| compound | space group | system | functional | remark | result | observed |
|---|---|---|---|---|---|---|
| C₆H₁₂N₂PdS₄ | P1̄, #2 | at a pressure of 4.5 GPa | HSE06+D3 | - | unit cell dimension a 5.956 angstrom; b lattice parameter 6.736 angstrom; unit-cell edge length c 6.961 angstrom; ρ 2.490 g/cm3; mean NN distance 1.269 angstrom; shortest center-to-vertex distance in the Pd coordination polyhedron 2.289 angstrom | C6H12N2PdS4 (P-1): a = 6.482, b = 7.034, c = 7.68 Å (295 K, X-ray diffraction, on the paper's own axes) |
| Hf₃V₂C₃N₂ | I4/mmm, #139 | - | vdW-DF3-opt1 | doubtful: it includes the strain energy of another functional's geometry | E_f -1.2 eV per atom | - |
| La₂TaN₃O | Immm, #71 | - | BEEF-vdW | doubtful | conduction-band effective mass 0.31 m_e | - |
| Sb₄S₃ | R3̄m, #166 | +2% (0001) biaxial strain | r2SCAN+rVV10 | - | volume 27 Å³ per atom | - |
| BaSrTi2O6 | P4mm | +1.6% biaxial strain in the (001) plane | PET-MAD-S 1.6 (machine-learned potential) | - | volume 13 Å³ per atom | - |
| ScGaBr₆ | Fm3̄m, #225 | - | PBEsol | - | E_f -1.2 eV per atom | - |
| Cs₂SiH₆ | Fm3̄m, #225 | +2% strain along [001], no Poisson relaxation | HSE06 | - | conduction-band effective mass 0.43 m_e | - |
| CSe₂ | Pbcn, #60 | - | PBEsol+D3 | - | calculated Eg (direct) 2.453 eV | - |
| Mn₂Al | I4/mmm, #139 | -1% (110) biaxial strain | MACE-MPA-0 (machine-learned potential) | - | strain energy 2.152 meV atom⁻¹; mean in-plane stress σ∥ (positive = tensile) -3.058 GPa | - |
| CaTaO₂ | C2/m, #12 | - | sX-LDA | - | calculated bandgap 0.0 eV | - |
| Sr₂BiSbO₄BrCl | Pm, #6 | - | MGGAC | - | reciprocal of the direction-averaged inverse hole effective mass 1.548 m_e | - |
| KAlO₂ | P6₃/mmc, #194 | - | QSGW | - | calculated bandgap 8.5 eV | - |